BLYP predicts that Ni<sub>7</sub>Ga (space group #139) (remark: doubtful: it includes the strain energy of another functional's geometry) has an E<sub>f</sub> of -0.04 eV per atom. DFT (r2SCAN) predicts that Ba<sub>3</sub>In<sub>2</sub>O<sub>6</sub> (space group #139) ((001)-plane biaxial strain: -1.6%) has a refractive index at 589 nm of 2.276, an imaginary refractive index (589 nm) of 0.023, a refractive index at 193 nm of 2.402 and an imaginary refractive index (193 nm) of 0.751. hybrid DFT (HSE06) predicts that HfPd<sub>7</sub> (space group #225) (P = 3 GPa) has an average volume per atom of 15.1 Å³ per atom. AM05 predicts that Cu2Sn3GeTe6 (space group C2/m) (remark: doubtful: it includes the strain energy of another functional's geometry) has an E<sub>f</sub> of -0.11 eV per atom. MACE-MPA-0 (machine-learned potential) predicts that FeCo<sub>5</sub>Al<sub>2</sub> (space group #139) has an elastic modulus C<sub>44</sub> of 135.4 GPa, a VRH Poisson's ratio of 0.288, a v<sub>L</sub> (polycrystal) of 6.582 km/s, a S-wave velocity of the polycrystalline material of 3.592 km/s and a Debye temperature (elastic) of 526.8 K. In the lab, Ba2MnO3 (Cc) shows a volume of 17.88 Å³/atom (diffraction). PET-OMat-S (machine-learned potential) gives Ba<sub>2</sub>MnO<sub>3</sub> (space group #164) an average volume per atom of 18.0 Å³ per atom. DFT (r2SCAN) predicts that Al<sub>2</sub>B<sub>2</sub>PAs<sub>3</sub> (space group #8) has a hole effective mass (harmonic mean over directions) of 0.297 m_0. DFT (PBEsol) gives BaPbGe<sub>2</sub>O<sub>6</sub> (space group #225) (constrained to the SrPbGe<sub>2</sub>O<sub>6</sub> lattice) a bulk elastic modulus of 213 GPa.